crystal  space group  system  experiment  method  remark  result
RuCu2  No. 139  -  -  DFT (LDA)  doubtful: it includes the strain energy of another functional's geometry  heat of formation 0.27 eV/atom
diamond cubic Si  Fd-3m  at 4 GPa  Si (Fd-3m) at ambient pressure: shear modulus = 65 GPa, Young's modulus = 160 GPa (298 K), C44 = 79.6 GPa (single crystal, 298 K, adiabatic); Si (diamond, Fd-3m) at ambient pressure: C11 = 166 GPa (ultrasonic wave propagation), C12 = 63.9 GPa (300 K)  DFT (PBEsol)  -  G_Hill 62.46 GPa; VRH-averaged elastic modulus E 157.6 GPa; C11 173.0 GPa; C12 79.05 GPa; C44 75.58 GPa